Computed values

We ran r2SCAN0 on Sb2S3 (antimony trisulfide) [Fdd2] and found that its calculated electronic band gap is 3.0 eV. Experiment gives Sb2S3 (Pnma) a band gap of 1.62 eV.

We ran DD-PBE0 on BaZrN2 [P4/nmm] (under 16 GPa) and found that its calculated electronic band gap is 1.8 eV. Experiment gives BaZrN2 (P4/nmm) at ambient pressure a band gap of 1.97 eV (polycrystal, optical absorption edge).

We ran HSE06 hybrid DFT on NaGeSb [P63mc] (+2% (0001) biaxial strain) and found that its calculated electronic band gap is 0.3 eV.

We ran PBEsol+D3(BJ) on Cu2GeTe3 (copper germanium telluride) [Imm2] (+2% (010) biaxial strain) and found that its calculated electronic band gap is 0.0 eV.

We ran MN15 on chalcopyrite magnesium silicon phosphide [I-42d] (under 1.5 GPa) and found that its calculated electronic band gap is 3.1 eV. Experimentally, MgSiP2 (chalcopyrite, I-42d) at ambient pressure has a band gap of 2.03 eV (298 K, pseudodirect, E perpendicular to c, photoconductivity).

When KAu2PSe4 [I222] (under 3 GPa) is calculated with GW (G0W0@r2SCAN), the calculated electronic band gap is 1.4 eV.

When BiRhI6 [C2] is calculated with r2SCANh, the calculated electronic band gap is 1.8 eV.

We ran HSE06 hybrid DFT on AlB4N5 [R3m] (under 15 GPa) and found that its calculated electronic band gap is 4.1 eV.